Calculated properties

HSE run on Sc2Ge2Se5, sheet finished: electron affinity (EA) = 4.57 eV
MACE-MPA-0 (machine-learned potential) run on Cu3Au-type VPt3 finished: E_form = -0.44 eV atom⁻¹ [expt.: VPt3 (I4/mmm): formation enthalpy = -110 kJ/mol (direct synthesis calorimetry at 1473 K)]
GGA-PBE run on rhombohedral Hf3Ti2N5 [R-3m], +1% uniaxial strain along [11-20], other dimensions held finished: DOS near E_F (about ±0.2 eV) = 0.408 states/eV per atom, strain energy E_s = 1.578 meV atom⁻¹, uniaxial stress σ (positive in tension) = 4.442 GPa
GGA-PBEsol run on triclinic BAlSbAs [P1] finished: crystal density = 4.753 g cm⁻³, average nearest-neighbour interatomic distance = 2.233 Å, length of lattice vector a = 7.366 Å, b-axis length = 7.517 Å, unit-cell edge length c = 7.711 Å
GGA-PBEsol run on PdAu4 [C2/m], +3% biaxial strain in the (010) plane (remark: doubtful: the k-mesh, or the interpolation on it, may be too coarse) finished: DOS near E_F (about ±0.2 eV) = 0.336 states/eV per atom
optB86b-vdW run on CoCuSn8 [C222], on the lattice of CoAuSn8 finished: DOS near E_F (about ±0.2 eV) = 0.477 states/eV per atom
LDA run on PdWTe4 [P-3m1] (remark: doubtful: it includes the strain energy of another functional's geometry) finished: E_form = 0.00 eV atom⁻¹
PW91 run on hexagonal ReTe2 [P63/mmc] finished: DOS near E_F (about ±0.2 eV) = 0.846 states/eV per atom
GGA-PBEsol run on monoclinic Nb2TiMoO8 [Cm] (remark: not the ground state) finished: magnetization M = 0.10 μB/atom
GGA-PBE run on orthorhombic V2OsP2 [Pnnm] finished: length of lattice vector a = 7.489 Å, b-axis length = 11.91 Å, unit-cell edge length c = 2.947 Å
r²SCAN run on trigonal VSiC2 [P3m1], on the lattice of NbSiC2 finished: DOS near E_F (about ±0.4 eV) = 0.381 states/eV per atom
GGA-PBE run on cubic B4SbP3 [P-43m], +3% biaxial strain in the (110) plane finished: hole conductivity effective mass (directional harmonic mean) = 0.309 m₀, strain energy E_s = 25.06 meV atom⁻¹, ⟨σ_∥⟩ (tension positive) = 9.689 GPa
PET-MAD-S 1.6 (machine-learned potential) run on WS2, sheet finished: mean in-plane stiffness (2D Young's modulus) = 103.1 N/m
MACE-MPA-0 (machine-learned potential) run on trigonal MgCo7O8 [P3m1], +0.75% uniaxial strain along [0001] (remark: not the ground state) finished: strain energy E_s = 0.297 meV atom⁻¹, uniaxial stress σ (positive in tension) = 1.021 GPa
GGA-PBE run on LiTiO2 [R3m] finished: E_form = -2.57 eV atom⁻¹
GFN1-xTB (tight binding) run on Ga5BN6 [R3] (remark: without LO-TO splitting) finished: top zone-centre optical mode = 667 cm^-1
MACE-MPA-0 (machine-learned potential) run on trigonal NbCrCN [P3m1] (remark: without LO-TO splitting) finished: top zone-centre optical mode = 440 cm^-1
SevenNet-0 (machine-learned potential) run on trigonal Au3Pd3In2Sn [P3m1] (remark: without LO-TO splitting) finished: top zone-centre optical mode = 157 cm^-1
GGA-PBE run on orthorhombic Ga2AlAsSb2 [Imm2] (remark: doubtful: the gap is so narrow that the bands may be crossed or inverted) finished: computed energy gap = 0.09 eV
r2SCAN+D3(BJ)-ATM run on β-GaAlO3 [C2/m], +3.6% biaxial strain in the (010) plane finished: wavenumber of the lowest-lying optical phonon at the Brillouin zone centre (negative if imaginary) = 124.3 cm^-1
GGA-PBE run on Mn2GaAl2Si [P4mm] finished: volume = 14.5 Å³ per atom
SevenNet-l3i5 (machine-learned potential) run on In3P2Sb [I-4m2] finished: E_form = -0.17 eV atom⁻¹
rigid-ion Morse (force field) run on trigonal GeSi3O8 [P3], -1.2% biaxial strain in the (0001) plane finished: volume = 17.3 Å³ per atom
MACE-MPA-0+D3(BJ) (machine-learned potential) run on alpha-TiNBr [Pmmn], -1.5% uniaxial strain along [001] (remark: without LO-TO splitting) finished: top zone-centre optical mode = 584 cm^-1
WC run on orthorhombic KCNTe [Pbcm] finished: hole conductivity effective mass (directional harmonic mean) = 1.597 m₀
SevenNet-0 (machine-learned potential) run on tetragonal Sr2HfPbO6 [P4/mmm] finished: incompressibility = 131 GPa
vdW-DF2 run on hexagonal B2NP [P-6m2] finished: computed direct band gap = 0.755 eV
r²SCAN run on monoclinic TaVO5 [P2/m] finished: volume = 12.6 Å³ per atom [expt.: TaVO5 (Pnma): volume = 16.19 Å³/atom (diffraction)]
GGA-PBE run on MoReS4, isolated sheet finished: WF = 4.52 eV
GGA-PBEsol run on monoclinic TiV3O8 [P2/m], -0.75% biaxial strain in the (001) plane finished: length of lattice vector a = 4.519 Å, b-axis length = 2.822 Å, unit-cell edge length c = 9.210 Å, crystal density = 4.647 g cm⁻³, average nearest-neighbour interatomic distance = 1.899 Å, min. V–1NN distance = 1.879 Å
GGA-PBE run on tetragonal SnCO4 [I-4] finished: incompressibility = 39 GPa
LDA run on orthorhombic MnVO4 [Cmcm], +3% uniaxial strain along [100] finished: magnetization M = 0.35 μB/atom